Computed values

r²SCAN predicts that the (110) surface plane of Nb6VGe (Pm-3) has a surface energy of 2.40 J/m^2. r²SCAN gives CaVC (Cmme) a volume per atom of 20.6 Å3/atom. r²SCAN predicts that the (101) surface plane of Ti4CrMnInAl (Pmm2) has a surface energy of 2.09 J/m^2. r²SCAN predicts that Zr2(CN2)N2 (P21/c) has a compression modulus of 118 GPa. r²SCAN predicts that Laves phase Ti2Ni3Si has a maximum atomic magnetic moment μ_max of 0.57 μ_B, a magnetisation μ_0M of 0.26 T, a Fermi-level spin polarization magnitude of 42 % and a ferromagnetic stabilization energy relative to the lowest competing magnetic order of 5 meV per magnetic atom. r²SCAN predicts that GdCo (I41/amd) has a shear modulus of 36 GPa and a Young's modulus of 93 GPa. a fit to the RPA's screening (on r²SCAN's bands) gives BPS4 (P-42c) an inverse screening length μ of 1.26 Å⁻¹. HSE06 gives alpha-B6O a calculated direct gap E_g^dir of 2.80 eV. r²SCAN predicts that Ti4Nb2Mn6Ge (R-3m) has a volume per atom of 14.8 Å3/atom. HSE06 gives Rb3LiGe2Si2 (Pnma) a calculated direct gap E_g^dir of 1.87 eV and a calculated band gap including spin-orbit coupling of 1.87 eV. r²SCAN predicts that Mg3SbN (P-3m1) has a ρ of 4.09 g/cm3, a ΔE vs. competing phases of 37 meV atom⁻¹ and an atomisation energy per atom of 3.21 eV/atom. HSE06 gives Sr2CoGaO5 (Cc) a HSE06 mean altermagnetic band splitting of 0.045 eV. r²SCAN+rVV10 gives ordered Bi2Te0.5S2.5 (Cmc21) a calculated direct gap E_g^dir of 1.35 eV. RPBE against the same mixture predicts that K2BaTe2 (P-3m1) (compare: mixture) has a RPBE formation energy with respect to the mixture of competing phases of 52 meV atom⁻¹. r²SCAN predicts that Fe4Al5 (P4/m) has a volume per atom of 13.4 Å3/atom. r²SCAN predicts that the (111) surface plane of CeCoB4 (P4/mmm) has a surface energy of 2.01 J/m^2. HSE06 gives Zn2VN3 (Cmc21) a calculated electronic band gap of 2.35 eV. Experimentally, Zn2VN3 (alloy, P63mc) has a band gap of 2.15 eV (film, optical transmittance edge). r²SCAN predicts that (NH4)2KSiF7 (P212121) has a volume per atom of 9.2 Å3/atom. r²SCAN predicts that Lu2RuO5 (P42/m) (NM calculation) has an enthalpy of formation of -2.77 eV/atom. r²SCAN predicts that Nb3Cr (Pm-3n) has a volume per atom of 17.2 Å3/atom. r²SCAN predicts that Ni3Fe5AlCr3O15N (Cm) has a ρ of 5.27 g/cm3, a ΔE vs. competing phases of 17 meV atom⁻¹ and an atomisation energy per atom of 5.36 eV/atom. the RPA on two polymorphs (on r²SCAN's orbitals) gives YPtAl (P-6m2) a RPA total-energy difference with respect to the other phase (positive if this one is higher) of 170 meV atom⁻¹. r²SCAN gives the (100) surface plane of ScNbO4 (I41md) an ionization energy of 7.67 eV. r²SCAN predicts that the (10-13) surface plane of Mn3Al (P63/mmc) has an electron work function of 4.26 eV.